Computed values

When AlBN2 [Pmc21] (at 2 GPa) is calculated with PET-OMat-S (machine-learned potential), the mean phonon thermal conductivity κ<sub>ph</sub> at a temperature of 300 K is 58.50 W m-1 K-1 and the direction-averaged lattice contribution to the thermal conductivity at room temperature with every element isotopically pure is 59.40 W m-1 K-1.
When barium copper oxide (BaCu<sub>2</sub>O<sub>2</sub>) [I4<sub>1</sub>/amd] is calculated with r²SCAN, the mean phonon thermal conductivity κ<sub>ph</sub> at a temperature of 300 K is 2.934 W m-1 K-1, the basal-plane (⊥ c) lattice thermal conductivity at room temperature is 3.271 W m-1 K-1, the lattice thermal conductivity parallel to c (300 K) is 2.261 W m-1 K-1 and the direction-averaged lattice contribution to the thermal conductivity at room temperature with every element isotopically pure is 2.950 W m-1 K-1.
We ran PET-MAD-S 1.6+D3(BJ) (machine-learned potential) on magnesium zinc oxide (Mg<sub>5</sub>Zn<sub>2</sub>O<sub>7</sub>) [I4/mmm] (at 5 GPa) and found that its mean phonon thermal conductivity κ<sub>ph</sub> at a temperature of 300 K is 24.95 W m-1 K-1, its basal-plane (⊥ c) lattice thermal conductivity at room temperature is 29.26 W m-1 K-1 and its direction-averaged lattice contribution to the thermal conductivity at room temperature with every element isotopically pure is 26.17 W m-1 K-1.
We ran PET-OMat-S (machine-learned potential) on gallium aluminum antimonide (Ga<sub>2</sub>AlSb<sub>3</sub>) [C222<sub>1</sub>] and found that its mean phonon thermal conductivity κ<sub>ph</sub> at a temperature of 300 K is 26.50 W m-1 K-1 and its direction-averaged lattice contribution to the thermal conductivity at room temperature with every element isotopically pure is 26.90 W m-1 K-1.
When magnesium zinc selenide (MgZnSe<sub>2</sub>) [P-4m2] (4 + 4 superlattice) is calculated with GGA-PBEsol, the mean phonon thermal conductivity κ<sub>ph</sub> at a temperature of 300 K is 10.61 W m-1 K-1, the basal-plane (⊥ c) lattice thermal conductivity at room temperature is 11.71 W m-1 K-1, the lattice thermal conductivity parallel to c (300 K) is 8.403 W m-1 K-1 and the direction-averaged lattice contribution to the thermal conductivity at room temperature with every element isotopically pure is 11.11 W m-1 K-1.
When alpha-quartz silica [P3<sub>2</sub>21] (at 8 GPa) is calculated with PET-OMat-S (machine-learned potential), the mean phonon thermal conductivity κ<sub>ph</sub> at a temperature of 300 K is 12.58 W m-1 K-1, the basal-plane (⊥ c) lattice thermal conductivity at room temperature is 8.816 W m-1 K-1, the lattice thermal conductivity parallel to c (300 K) is 20.11 W m-1 K-1 and the direction-averaged lattice contribution to the thermal conductivity at room temperature with every element isotopically pure is 12.63 W m-1 K-1. Experimentally, SiO2 (low-quartz, P3121) at ambient pressure has a thermal conductivity of 7.6 W/(m K) (298 K, average over crystal directions). Experimentally, SiO2 (quartz, P3121) at ambient pressure has a thermal conductivity of 6.19 W/(m K) (in the basal plane, 323 K) and a thermal conductivity of 9.2 W/(m K) (single crystal, along c, 298 K).
We ran PET-MAD-S 1.6+D3(BJ) (machine-learned potential) on MgZnTe2 [I-42d] and found that its mean phonon thermal conductivity κ<sub>ph</sub> at a temperature of 300 K is 14.02 W m-1 K-1, its basal-plane (⊥ c) lattice thermal conductivity at room temperature is 14.02 W m-1 K-1, its lattice thermal conductivity parallel to c (300 K) is 14.01 W m-1 K-1 and its direction-averaged lattice contribution to the thermal conductivity at room temperature with every element isotopically pure is 14.59 W m-1 K-1.
We ran PET-OMat-S+D3(BJ) (machine-learned potential) on indium aluminum phosphide (InAlP<sub>2</sub>) [P-4m2] (+1% biaxial strain in the (001) plane) and found that its mean phonon thermal conductivity κ<sub>ph</sub> at a temperature of 300 K is 35.53 W m-1 K-1, its basal-plane (⊥ c) lattice thermal conductivity at room temperature is 40.40 W m-1 K-1, its lattice thermal conductivity parallel to c (300 K) is 25.79 W m-1 K-1 and its direction-averaged lattice contribution to the thermal conductivity at room temperature with every element isotopically pure is 35.62 W m-1 K-1.
We ran PET-OMat-S (machine-learned potential) on silicon (Si) [P2<sub>1</sub>/m] and found that its mean phonon thermal conductivity κ<sub>ph</sub> at a temperature of 300 K is 51.66 W m-1 K-1 and its direction-averaged lattice contribution to the thermal conductivity at room temperature with every element isotopically pure is 53.40 W m-1 K-1. When Si (diamond cubic, Fd-3m) is measured, the thermal conductivity is 150 W/(m K) (300 K).
We ran r²SCAN on magnesium zinc oxide (Mg<sub>3</sub>ZnO<sub>4</sub>) [R-3m] (+0.8% uniaxial strain along [1-100]) and found that its mean phonon thermal conductivity κ<sub>ph</sub> at a temperature of 300 K is 12.32 W m-1 K-1, its basal-plane (⊥ c) lattice thermal conductivity at room temperature is 15.24 W m-1 K-1, its lattice thermal conductivity parallel to c (300 K) is 6.468 W m-1 K-1 and its direction-averaged lattice contribution to the thermal conductivity at room temperature with every element isotopically pure is 12.88 W m-1 K-1.
When fluorite-type strontium chloride is calculated with PET-OMAD-S (machine-learned potential), the mean phonon thermal conductivity κ<sub>ph</sub> at a temperature of 300 K is 2.528 W m-1 K-1 and the direction-averaged lattice contribution to the thermal conductivity at room temperature with every element isotopically pure is 2.545 W m-1 K-1. In the lab, it shows a thermal conductivity of 2.3 W/(m K) (300 K).
When AuPO4 [I-4] is calculated with GGA-PBEsol (remark: doubtful: two programs disagree under PBEsol), the mean phonon thermal conductivity κ<sub>ph</sub> at a temperature of 300 K is 21.68 W m-1 K-1, the basal-plane (⊥ c) lattice thermal conductivity at room temperature is 29.16 W m-1 K-1 and the direction-averaged lattice contribution to the thermal conductivity at room temperature with every element isotopically pure is 21.69 W m-1 K-1.
We ran r²SCAN on zinc aluminate spinel (-1.5% biaxial strain in the (001) plane) and found that its mean phonon thermal conductivity κ<sub>ph</sub> at a temperature of 300 K is 31.53 W m-1 K-1, its basal-plane (⊥ c) lattice thermal conductivity at room temperature is 31.62 W m-1 K-1, its lattice thermal conductivity parallel to c (300 K) is 31.35 W m-1 K-1 and its direction-averaged lattice contribution to the thermal conductivity at room temperature with every element isotopically pure is 32.49 W m-1 K-1. Measurements on unstrained ZnAl2O4 (Fd-3m) find a thermal conductivity of 27.3 W/(m K) (ceramic, 97.0% dense, xenon flash).
We ran r²SCAN on gallium nitride (GaN) [P4<sub>2</sub>/mnm] (at 12 GPa) and found that its mean phonon thermal conductivity κ<sub>ph</sub> at a temperature of 300 K is 155.7 W m-1 K-1, its basal-plane (⊥ c) lattice thermal conductivity at room temperature is 138.7 W m-1 K-1, its lattice thermal conductivity parallel to c (300 K) is 189.6 W m-1 K-1 and its direction-averaged lattice contribution to the thermal conductivity at room temperature with every element isotopically pure is 171.0 W m-1 K-1. In experiments on GaN (P63mc), the thermal conductivity is 2 W/(cm K) (single crystal, 1e+18 carriers per cm³, in the basal plane, 298 K, n-type, laser flash) and the thermal conductivity is 2 W/(cm K) (single crystal, 1e+18 carriers per cm³, along c, 298 K, n-type, laser flash). In experiments on GaN (wurtzite, P63mc) at ambient pressure, the thermal conductivity is 2.3 W/(cm K) (298 K).
We ran PET-OMat-S+D3(BJ) (machine-learned potential) on MgAs2 [I4122] (+1.8% shear strain between [110] and [001]) and found that its mean phonon thermal conductivity κ<sub>ph</sub> at a temperature of 300 K is 3.385 W m-1 K-1, its basal-plane (⊥ c) lattice thermal conductivity at room temperature is 2.802 W m-1 K-1, its lattice thermal conductivity parallel to c (300 K) is 4.552 W m-1 K-1 and its direction-averaged lattice contribution to the thermal conductivity at room temperature with every element isotopically pure is 3.404 W m-1 K-1.
We ran r²SCAN on cadmium diarsenide (CdAs<sub>2</sub>) [I4<sub>1</sub>22] and found that its mean phonon thermal conductivity κ<sub>ph</sub> at a temperature of 300 K is 3.523 W m-1 K-1, its basal-plane (⊥ c) lattice thermal conductivity at room temperature is 2.715 W m-1 K-1, its lattice thermal conductivity parallel to c (300 K) is 5.137 W m-1 K-1 and its direction-averaged lattice contribution to the thermal conductivity at room temperature with every element isotopically pure is 3.548 W m-1 K-1.
We ran r²SCAN on chalcopyrite-type zinc silicon phosphide (-0.8% uniaxial strain along [100]) and found that its mean phonon thermal conductivity κ<sub>ph</sub> at a temperature of 300 K is 27.61 W m-1 K-1, its basal-plane (⊥ c) lattice thermal conductivity at room temperature is 26.66 W m-1 K-1, its lattice thermal conductivity parallel to c (300 K) is 29.51 W m-1 K-1 and its direction-averaged lattice contribution to the thermal conductivity at room temperature with every element isotopically pure is 28.67 W m-1 K-1.
We ran r²SCAN on gallium antimonide (GaSb) and found that its mean phonon thermal conductivity κ<sub>ph</sub> at a temperature of 300 K is 38.06 W m-1 K-1 and its direction-averaged lattice contribution to the thermal conductivity at room temperature with every element isotopically pure is 39.05 W m-1 K-1. Experiment gives it a thermal conductivity of 0.33 W/(cm K) (cubic, 300 K).
When CdHgZn2Se4 [R3m] is calculated with r²SCAN (remark: doubtful), the mean phonon thermal conductivity κ<sub>ph</sub> at a temperature of 300 K is 1.375 W m-1 K-1, the basal-plane (⊥ c) lattice thermal conductivity at room temperature is 1.763 W m-1 K-1, the lattice thermal conductivity parallel to c (300 K) is 0.600 W m-1 K-1 and the direction-averaged lattice contribution to the thermal conductivity at room temperature with every element isotopically pure is 1.401 W m-1 K-1.
We ran r2SCAN+rVV10 on boron nitride (BN) [P-6m2] (at 3 GPa) (remark: doubtful: two programs disagree under rev-vdW-DF2) and found that its mean phonon thermal conductivity κ<sub>ph</sub> at a temperature of 300 K is 303.3 W m-1 K-1, its basal-plane (⊥ c) lattice thermal conductivity at room temperature is 447.3 W m-1 K-1 and its direction-averaged lattice contribution to the thermal conductivity at room temperature with every element isotopically pure is 369.6 W m-1 K-1. Measurements on BN (cubic, F-43m) at ambient pressure find a thermal conductivity of 749 W/(m K) (300 K). Measurements on BN (phase not stated) at ambient pressure find a thermal conductivity of 390 W/(m K) (polycrystal, in the basal plane, 300 K, pyrolytic, 4.4% porosity).
When roquesite (copper indium sulfide) (at 1.5 GPa) is calculated with GGA-PBEsol (remark: doubtful: differences from other cells or methods may come from unequal k-meshes, smearings or other settings), the mean phonon thermal conductivity κ<sub>ph</sub> at a temperature of 300 K is 11.61 W m-1 K-1, the basal-plane (⊥ c) lattice thermal conductivity at room temperature is 11.27 W m-1 K-1, the lattice thermal conductivity parallel to c (300 K) is 12.29 W m-1 K-1 and the direction-averaged lattice contribution to the thermal conductivity at room temperature with every element isotopically pure is 11.69 W m-1 K-1. As measured, CuInS2 (chalcopyrite, I-42d) at ambient pressure has a thermal conductivity of 0.037 W/(cm K), or 3.7 W/(m K).
We ran r²SCAN on KLiBe<sub>2</sub>Bi<sub>2</sub> intermetallic [P-3m1] and found that its mean phonon thermal conductivity κ<sub>ph</sub> at a temperature of 300 K is 2.544 W m-1 K-1, its basal-plane (⊥ c) lattice thermal conductivity at room temperature is 3.278 W m-1 K-1, its lattice thermal conductivity parallel to c (300 K) is 1.077 W m-1 K-1 and its direction-averaged lattice contribution to the thermal conductivity at room temperature with every element isotopically pure is 2.550 W m-1 K-1.
We ran PET-MAD-S 1.6+D3(BJ) (machine-learned potential) on gallium aluminum arsenide (Ga<sub>2</sub>AlAs<sub>3</sub>) [P3m1] (at 2 GPa) and found that its mean phonon thermal conductivity κ<sub>ph</sub> at a temperature of 300 K is 37.79 W m-1 K-1, its basal-plane (⊥ c) lattice thermal conductivity at room temperature is 40.04 W m-1 K-1, its lattice thermal conductivity parallel to c (300 K) is 33.28 W m-1 K-1 and its direction-averaged lattice contribution to the thermal conductivity at room temperature with every element isotopically pure is 38.36 W m-1 K-1.
We ran PET-MAD-S 1.6 (machine-learned potential) on potassium sodium antimonide (KNa<sub>2</sub>Sb) [Fm-3m] (+1.6% biaxial strain in the (001) plane) and found that its mean phonon thermal conductivity κ<sub>ph</sub> at a temperature of 300 K is 1.239 W m-1 K-1, its basal-plane (⊥ c) lattice thermal conductivity at room temperature is 1.223 W m-1 K-1, its lattice thermal conductivity parallel to c (300 K) is 1.271 W m-1 K-1 and its direction-averaged lattice contribution to the thermal conductivity at room temperature with every element isotopically pure is 1.241 W m-1 K-1.